First-principles data

r2SCAN meta-GGA gives TaV2MoO6 (space group R3) (at 5 GPa) (remark: doubtful) a volume per atom of 10.7 A^3/atom.
HSE06+D3(BJ) gives In2TeSe (space group P1) (remark: doubtful: it relaxed to a cell whose proportions differ from the given one's by over 8%) a volume per atom of 27.4 A^3/atom.
GFN1-xTB (tight binding) gives 1T-TiS2 (space group P-3m1) (remark: doubtful: it relaxed to a cell whose proportions differ from the given one's by over 8%) a volume per atom of 17.3 A^3/atom. Experimentally, TiS2 (P-3m1) has a volume of 18.96 Å³/atom (diffraction).
PET-OMat-S (machine-learned potential) predicts that Ga4Se3S5 (space group P1) ((001) plane strained biaxially by +1.2%) has a volume per atom of 25.8 A^3/atom.
DFT (PBEsol) predicts that Ga4AlAs2Bi3 (space group Imm2) has a volume per atom of 27.8 A^3/atom.
MACE-MPA-0 (machine-learned potential) gives Sc4SnC2Sb (space group P-6m2) a volume per atom of 18.3 A^3/atom.
HSE06 hybrid DFT gives Pd3PtGeSi3 (space group P4mm) a volume per atom of 14.7 A^3/atom.
DFT (PBEsol) gives ZnRhCuSi (space group F-43m) a volume per atom of 12.6 A^3/atom.
AM05 gives BaLaCoSe4 (space group I4mm) a volume per atom of 24.8 A^3/atom.
r2SCAN+SOC predicts that Mg4PtAgGe2 (space group P-6m2) has a volume per atom of 18.5 A^3/atom.
EAM (force field) predicts that Zr2Co2Ag (space group Immm) ((001) plane strained biaxially by -1.5%) (remark: doubtful: it relaxed to a cell whose proportions differ from the given one's by over 8%) has a volume per atom of 16.6 A^3/atom.
DFT (PBEsol) predicts that hcp Ru has a volume per atom of 13.3 A^3/atom. Experimentally, it has a volume of 13.57 Å³/atom (diffraction).
HISS predicts that Cs2ZnSn (space group Cmcm) has a volume per atom of 44.6 A^3/atom.
DFT (PBEsol) predicts that BaCaIn2Al2Te8 (space group P422) ((001) plane strained biaxially by -1%) has a volume per atom of 33.3 A^3/atom.
r2SCAN meta-GGA gives La4NAsSb2 (space group P2/m) a volume per atom of 29.4 A^3/atom.
SOGGA11 predicts that Heusler HfRu2Sn (space group Fm-3m) has a volume per atom of 16.8 A^3/atom.
PET-OMat-S (machine-learned potential) predicts that WNi6Zn (space group P4/mmm) ((001) plane strained biaxially by +1%) has a volume per atom of 11.7 A^3/atom.
PET-OMAD-S (machine-learned potential) gives Y4As3Sb (space group Cmmm) a volume per atom of 24.9 A^3/atom.
PET-MAD-S 1.6 (machine-learned potential) gives BaAuIn3 (space group I4mm) a volume per atom of 27.8 A^3/atom.
rVV10 gives Ge2STe3 (space group Cm) (+1.6% biaxial strain in the (001) plane) (remark: doubtful: it relaxed to a cell whose proportions differ from the given one's by over 8%) a volume per atom of 33.6 A^3/atom.
DFT (PBEsol) predicts that ZrTiN2 (space group Pmmn) has a volume per atom of 10.6 A^3/atom.
HISS predicts that HfSi2 (space group P6222) has a volume per atom of 15.9 A^3/atom. Measurements on HfSi2 (Cmcm) find a volume of 16.23 Å³/atom (diffraction).
MS-PBEl gives Hf3Si2 (space group P4/mbm) ((001) plane strained biaxially by +1%) a volume per atom of 18.0 A^3/atom.
vdW-DF-cx gives Ti3Ni2Ga (space group P4/mmm) a volume per atom of 13.9 A^3/atom.
DFT (PBEsol) predicts that chalcopyrite AgAlSe2 (space group I-42d) (-2% uniaxial strain along [100]) has a volume per atom of 24.0 A^3/atom. Measurements on unstrained AgAlSe2 (I-42d) find a volume of 23.83 Å³/atom (diffraction).
PET-OMat-S (machine-learned potential) gives ZnLaRu2Ge2 (space group P4mm) a volume per atom of 19.4 A^3/atom.
r2SCANh gives Ca2AuBi (space group Fm-3m) ((001) plane strained biaxially by -0.75%) a volume per atom of 26.9 A^3/atom.
DFT (PBEsol) predicts that BaPdO3 (space group R-3) has a volume per atom of 15.1 A^3/atom.
DFT (PBEsol) predicts that Ag4CuAu3As4 (space group I-42m) has a volume per atom of 17.9 A^3/atom.
BEEF-vdW predicts that In5Ge (space group Cmmm) has a volume per atom of 27.3 A^3/atom.
r2SCAN meta-GGA predicts that HgZn4Te5 (space group R3m) (at 1 GPa) has a volume per atom of 29.3 A^3/atom.
r2SCAN meta-GGA gives CaWO4 (space group P2/c) a volume per atom of 12.7 A^3/atom. In experiments on CaWO4 (I41/a), the volume is 13.03 Å³/atom (diffraction).